At the N12 level, the (10-10) surface of Pb3CdS2Se2 (R-3m) (3.6 Å film) shows a calculated E_g (direct) of 0.229 eV. At the LDA level, an Ag atom occupying a Sr lattice site (AgSr) in strontium calcium tungsten nitride SrCa2WN4 (Pmn21, orthorhombic) (sublattice concentration 1/4) shows a M_tot per cell of 0.999 μB and a max. atomic spin moment m_s of 0.145 μB. According to HSE06, the (100) surface of Sr2Fe2OSe2F2 (I4/mmm) (8.0 Å film) (remark: doubtful: the run may have ended in a false, metastable or unconverged electronic or spin state) has a calculated E_g of 0.00 eV. At the MACE-MPA-0 (machine-learned potential) level, Ni substituting for Pd in MgPd2Au5 (Pbam) (1 in 8) shows a substitution energy E_sub of 0.80 eV. At the MS1 level, Cl2HgO2Sn2 (C2/m, monoclinic) (remark: doubtful) shows a hole effective mass m_h* harmonically averaged over directions of 1.461 m_e. At the HSE06 level, Sc2BiSbO8 (Immm) shows a mean atomic volume of 12.2 A^3/atom. According to HSE06+D3, a 2D sheet of BiSbTe3 (Pmn21, orthorhombic) (1-layer) has a calculated E_g (direct) of 1.348 eV. At the HSE06 level, Ta3WCo6 intermetallic (P1, triclinic) shows a mean density of states in a window of roughly ±0.4 eV centred on E_F of 0.525 states/eV per atom. According to PET-OMat-S (machine-learned potential), CoGaMo4SSe7 (R3m, rhombohedral) has a compression modulus of 100 GPa. According to TM, a (111) slab of PdIn2 intermetallic (Fm-3m, cubic) (film thickness 7.3 Å) (remark: doubtful: it includes the strain energy of another functional's geometry) has an E_surf of 0.99 J/m2. At the PET-OMAD-S (machine-learned potential) level, a Ga atom occupying an Al lattice site (GaAl) (6-fold site) in Ca3Mg2Al7 intermetallic (C2/m, monoclinic) (sublattice concentration 1/21) shows a substitution energy E_sub of -0.21 eV. According to r2SCAN, FeCoPd4Ni10 intermetallic (C2/m, monoclinic) has a net magnetic moment μ of 0.83 μB/atom. According to N12, ScSiTe3 (P-31m, trigonal) (remark: doubtful: it includes the strain energy of another functional's geometry) has an enthalpy of formation of -0.61 eV/atom. At the r2SCAN+D4 level, a Cl atom occupying an O lattice site (ClO) (1-fold site) in BaO8S2Sr (P-3m1, trigonal) (sublattice concentration 1/24) shows a M_tot per cell of 1 μB and a max. atomic spin moment m_s of 0.248 μB. At the r2SCAN level, a Ni atom occupying a Pt lattice site (NiPt) in Mo5RuPtAl intermetallic (Pmm2, orthorhombic) (sublattice concentration 1/4) shows an a of 4.902 Å, a lattice parameter b of 4.930 Å, a unit cell dimension c of 4.948 Å, an avg. dopant–NN distance (12 neighbors) of 2.723 Å and a relative variation of the volume per atom of -1.011 %. At the r2SCAN level, PdPt3Se3Te5 (R3, rhombohedral) (remark: doubtful: differences from other cells or methods may come from unequal k-meshes, smearings or other settings) shows a modulus of rigidity (Hill average) of 27.49 GPa and a Young's modulus (Voigt–Reuss–Hill average) of 75.32 GPa. According to r2SCAN, Ag substituting for Zn (site 6 of 6) in ZnO (P3m1) (16.7% Ag) has a M_tot per cell of 1 μB and a max. atomic spin moment m_s of 0.562 μB. According to HSE06, Ag4Ba2Ca2F4S3Te (I4mm, tetragonal) has a crystallographic density D_x of 5.547 g/cm^3, an average nearest-neighbor distance ⟨d_NN⟩ of 2.574 Å, an a of 5.911 Å, a unit cell dimension c of 18.61 Å, a mean nearest-neighbour (NN) distance of tellurium for a coordination number of 4 of 2.835 Å and a mean nearest-neighbour (NN) distance of sulfur for a coordination number of 4 of 2.697 Å. According to HSE06, a neutral Ar interstitial defect (Ar_i) in strontium iridium gallium silicide Sr2Ir2GaSi (P4mm, tetragonal) (24-atom simulation cell) has a mean density of states in a window of roughly ±0.4 eV centred on E_F of 0.384 states/eV per atom. At the rVV10 level, ClRhTe (C2/m, monoclinic) shows an electron effective mass of 0.44 m_e. According to r2SCAN, InGaAl8As4Sb6 (Pm) has a strong-absorption onset (α = 10 μm⁻¹) of 2.353 eV, a reflectance R at λ = 589 nm of 34.69 %, a refractive index n (λ = 589 nm) of 3.848, an extinction coefficient k at 589 nm of 0.249, a refractive index n (λ = 193 nm) of 0.990 and an extinction coefficient k at 193 nm of 2.436. At the r2SCAN level, SrZn3Ga2 intermetallic (P6/mmm, hexagonal) shows an a of 5.674 Å and a unit cell dimension c of 4.132 Å. According to mBEEF, Br2ClI3Pt2 (P1, triclinic) (remark: doubtful: it includes the strain energy of another functional's geometry) has an enthalpy of formation of -0.35 eV/atom. At the r2SCAN level, a neutral Zr vacancy (VZr) in magnesium zirconium nitride MgZr4N5 (I4/m, tetragonal) (relative to the pure elements, supercell of 30 atoms) shows a defect formation energy of 3.59 eV. According to LC-ωPBE, an As atom occupying an O lattice site (AsO) in delafossite CuO2Sc (R-3m, rhombohedral) (7.14% As doping) (remark: doubtful) has a calculated largest E_g near the Fermi energy of 5.462 eV. Measurements on undoped CuO2Sc (3-layer polytype, R-3m) find an optical gap of 3.88 eV (powder, UV-vis absorption spectra). At the r2SCAN+SOC level, the hafnium gallium nitride Hf3GaN2 (P63/mmc, hexagonal) shows an enthalpy of formation of -1.43 eV/atom. At the PBEsol level, HfTi3Co2Au2 intermetallic (Cm, monoclinic) shows a mean density of states in a window of roughly ±0.4 eV centred on E_F of 0.871 states/eV per atom and a mixing energy relative to Hf2CoAu and Ti2CoAu in the P21/m structure of 19.16 meV/atom. At the PBEsol level, a (100) slab of indium aluminum phosphide In2Al3P5 (C2, monoclinic) (film thickness 4.4 Å) shows a calculated E_g of 0.76 eV. According to r2SCAN, Sc2Pd4Zn3 (C2/m) has a reflectance R at λ = 589 nm of 55.78 %, a refractive index n (λ = 589 nm) of 2.302, an extinction coefficient k at 589 nm of 3.149, a refractive index n (λ = 193 nm) of 1.394 and an extinction coefficient k at 193 nm of 2.054. At the SG4 level, a (10-11) slab of nickel gold tin antimonide Ni2AuSn2Sb2 (R-3m, rhombohedral) (film thickness 11.0 Å) (remark: doubtful: it includes the strain energy of another functional's geometry) shows an E_surf of 0.77 J/m2. At the r2SCAN level, a neutral Ca vacancy in CaPdRuGe2 (I-4m2) (25-atom cell, from the pure elements) shows a defect formation energy of 3.28 eV. At the SevenNet-l3i5 (machine-learned potential) level, a neutral Sb vacancy (VSb) (site 1 of 2) in As2Ga7P3Sb2 (P1, triclinic) (relative to the pure elements, supercell of 28 atoms) shows a defect formation energy of 1.93 eV.